DFT results

Sn₃SeTe₂ [P-3m1, #164], under an applied pressure of 8 GPa by DFT-PBE -> lowest zone-center optical phonon frequency (negative if imaginary) 70.28 cm^-1
TiSi₆C₇ [R3m, #160], -0.75% [0001] uniaxial strain by rSCAN -> harmonic mean of the directional hole effective masses 0.791 m0
Fe₂GeS₄ (iron germanium sulfide) [Fd-3m, #227], biaxially strained by -0.8% in the (001) plane by DFT-PBE -> mean density of states in a window of roughly ±0.4 eV centred on EF 0.499 states/eV per atom
RuCo intermetallic [P3m1, #156], +1.6% [0001] uniaxial strain by DFT-PBEsol -> ⟨ε⊥⟩ -0.345 %
TiSnS₂Se₂, isolated sheet, biaxially strained in plane by +4.5% by DFT-PBE -> work function φ 6.10 eV
AlB₂P₂As [I-4m2, #119] by DFT-PBE -> E_f -0.18 eV/atom
NbSeTe, isolated sheet, biaxially strained in plane by +2% by DFT-PBE -> work function φ 5.13 eV
lithium titanium tungsten oxide (Li₂TiWO₆) [R3, #146] by DFT-HSE06 -> theoretical band-gap energy 4.21 eV
Cu₂NF [P-4m2, #115], under an applied pressure of 10 GPa by DFT-r2SCAN -> mean density of states in a window of roughly ±0.2 eV centred on EF 0.296 states/eV per atom, average Fermi velocity 3.742 10⁵ m/s
Ga3In2N5 [R-3m] by DFT-r2SCAN -> theoretical min. direct gap 1.439 eV [expt.: Ga3In2N5 (alloy, P63mc): band gap 2.05 eV (film, optical transmission)]
Mg3P2 [P-3m1] by PBEsol+D3(BJ) -> harmonic mean of the directional hole effective masses 0.306 m0
AlB₂N₃ [Imm2, #44] by mBJ -> electron band mass 0.43 m0